Benchmark for rippite (KNbSi2O7)

### Volume
| source | value | notes |
|---|---|---|
| lab | 14.13 Å³/atom | diffraction |
| HSE06 | 14.27 Å³/atom | calculated |
| r2SCAN | 14.22 Å³/atom | calculated |